1. AgCu5 (P-62m): RPA@r²SCAN E_f 0.07 eV per atom
2. Nb3Cr3C2N4 (P3m1, No. 156): MS-B86bl E_f -0.45 eV per atom
3. Au3Ag2Zn (Cmmm, No. 65): PET-MAD-S 1.6 (machine-learned potential) mean atomic volume 17.0 Å³/atom
4. Ti3Nb2V2N7 (R3m, No. 160), +0.75% biaxial strain in the (0001) plane: r²SCAN (remark: doubtful) elastic strain energy 1.510 meV per atom
5. Co3Au3Ag2 (Pm): r²SCAN magnetic moment per atom 0.00 μB per atom
6. C10H8Br2F2Sb2Pd (P-1, No. 2): HSE density of states within about 0.4 eV of the Fermi energy 0.122 states/eV per atom
7. Ca2MnN3 (P-1): PET-OMat-S (machine-learned potential) mean atomic volume 13.5 Å³/atom
8. chrysene (C18H12): HSE06+D3 theoretical minimum direct energy gap 3.296 eV, reciprocal of the direction-averaged inverse hole effective mass 1.886 m₀; vs experiment: optical gap = 3.3 eV (20 K, transmission EELS)
9. niobium monosulfide (P-6m2, No. 187): rev-vdW-DF2 theoretical VBM–CBM gap 0.00 eV
10. SeBr3 (Cm, No. 8), at 1 GPa: sX-LDA theoretical VBM–CBM gap 2.00 eV
11. Si7C (Pm, No. 6), on the lattice of Ge7C: GGA-PBEsol density of states within about 0.2 eV of the Fermi energy 0.080 states/eV per atom
12. CaZrSeO6 (P312, No. 149), -1.6% biaxial strain in the (11-20) plane: HSE theoretical minimum direct energy gap 4.109 eV, elastic strain energy 4.273 meV per atom, average in-plane normal stress (+ tensile, − compressive) -2.867 GPa
13. ordered Hf0.8Zr0.2S1.2Se0.8 (P3m1, No. 156), at 0.5 GPa: r²SCAN reciprocal of the direction-averaged inverse hole effective mass 0.338 m₀
14. NaFe2BiO6 (R3), spins ferromagnetic: r²SCAN maximum atom-resolved spin moment 3.719 μ_B
15. CO2 (P42/mnm): evGW0@PBEsol theoretical minimum direct energy gap 11.46 eV
16. TaNb5C6 (R3), on the lattice of TaNb5N6: DFT-LDA density of states within about 0.4 eV of the Fermi energy 0.630 states/eV per atom
17. NiIrCu6 (P4/mmm): GGA-PBEsol mean atomic volume 11.6 Å³/atom
18. AlB2-type chromium diboride (P6/mmm, No. 191): r²SCAN (remark: doubtful) mean atomic volume 7.9 Å³/atom; vs experiment: volume = 7.82 Å³/atom (diffraction)
19. MgV2O5 (Cmcm): r²SCAN lowest photon energy hν with α ≥ 10 μm⁻¹ 3.196 eV, reflectivity at 589 nm 15.34 %, 589 nm refractive index 2.281, k (589 nm) 0.104, 193 nm refractive index 2.229, k (193 nm) 1.342
20. W2RuPt9 (P4/mmm, No. 123): GGA-PBEsol lowest Γ-point phonon frequency excluding acoustic modes (imaginary reported as negative) 61.24 1/cm
21. Cu6MgGe (P4/mmm, No. 123): PET-OMat-S (machine-learned potential) G_VRH 33.28 GPa, Hill-averaged Young's modulus 90.96 GPa, second-order elastic constant C11 134.1 GPa, second-order elastic constant C12 95.17 GPa, second-order elastic constant C13 108.6 GPa, second-order elastic constant C33 131.7 GPa
22. HfGeN2O (I4mm, No. 107): DFT-LDA (remark: doubtful: it includes the strain energy of another functional's geometry) E_f -1.47 eV per atom
23. ordered In0.75Ga0.25P0.75Sb0.25 (Cm, No. 8), -3% uniaxial strain along [010]: GGA-PBEsol mean atomic volume 25.7 Å³/atom
24. LiZrCu4 (F-43m, No. 216): r²SCAN density 7.058 g/cm³, average nearest-neighbor distance ⟨d_NN⟩ 2.576 angstrom, lattice constant a 6.921 angstrom, average Li-site bond length (16 nearest neighbors) 2.900 angstrom